Simulation summary

## TaNb2Be9 [R-3m], (01-12) surface
r²SCAN results
vacuum work function: 4.10 eV

## Sc7TaMo12O48 [P1]
r²SCAN results
E_f: -2.62 eV/atom

## STe2Zn3 [Cc, monoclinic]
r2SCAN+rVV10 results
theoretical density: 5.38 g/cm^3
energy relative to competing phases: 33 meV atom⁻¹
cohesive energy Ec: 2.84 eV/atom

## NaTe6Zr3 [P-3m1, trigonal]
optB86b-vdW results
atomic volume: 29.0 Å³/atom

## Ag3LiMg (11-3) [P21/m, monoclinic]
r²SCAN results
γ_surf: 0.90 J/m²

## CdPbSbP [Cc]
r2SCAN+rVV10 results
theoretical density: 6.33 g/cm^3
energy relative to competing phases: 164 meV atom⁻¹
cohesive energy Ec: 2.63 eV/atom
total DOS at the Fermi energy: 0.01 per eV per atom

## ordered Cd0.8Zn0.2O [I4/m, tetragonal]
HSE results
theoretical lowest direct bandgap: 2.39 eV
theoretical Eg (with SOC): 1.05 eV
theoretical density: 7.97 g/cm^3
energy relative to competing phases: 57 meV atom⁻¹
expt.: Cd0.8Zn0.2O (alloy, Fm-3m): optical gap 2.52 eV (film, Optical gap)

## Ru3SiV2 [Cmmm, orthorhombic]
r²SCAN results
atomic volume: 13.0 Å³/atom

## ZrRuSb [F-43m], (110) surface
GGA-PBEsol results
γ_surf: 1.55 J/m²

## Sn3Ti5 [P63/mcm, hexagonal]
r2SCAN+rVV10 results
G-modulus: 55 GPa
E: 144 GPa

## Al7C3N3 [P63mc, hexagonal]
r²SCAN results
E_f: -0.80 eV/atom

## Pd4Te3Br4 [P-1]
r2SCAN+rVV10 results
G-modulus: 10 GPa
E: 26 GPa

## Nd2PbS8Si2 [Cc, monoclinic]
HSE results
remark: 4f levels left out
theoretical lowest direct bandgap: 3.26 eV
theoretical Eg (with SOC): 2.94 eV

## In2LaPd [Cmcm, orthorhombic]
LDA results
G-modulus: 28 GPa
E: 77 GPa

## AlB2-type yttrium diboride (11-21)
r²SCAN results
γ_surf: 1.86 J/m²

## Cu2PtSc [Pmmn, orthorhombic]
r²SCAN results
Wulff-shape surface energy Σγ_hkl A_hkl/ΣA_hkl: 1.56 J/m²
relative area of the most exposed facet family in the Wulff construction: 23 %
flatness of the minimum-surface-energy crystal shape: 1.05
Wulff shape elongation: 1.03
sphericity of the Wulff shape: 0.95
formation energy E_f of 5 nm NPs: -0.433 eV/atom